Computed values

Within LAK, BiCuOSe [P4/nmm] is found to have a formation energy per atom of -0.69 eV/atom.
monoclinic Pb₃Bi(PO₄)₃ [No. 9] was studied in HSEsol, where its calculated direct gap E_g^dir equals 5.11 eV.
hexagonal P4O10 [R3c] was studied in r2SCAN+D3, where its volume equals 13.8 Å3/atom. In experiments on it, the volume is 14.48 Å³/atom (diffraction).
beta-Ag2Te [P21/c] was studied in r2SCAN+rVV10, corrected for spin-orbit coupling, where its formation energy per atom equals -0.07 eV/atom. Experimentally, Ag2Te (P21/c) has a formation enthalpy of -36 kJ/mol (monoclinic, 298 K).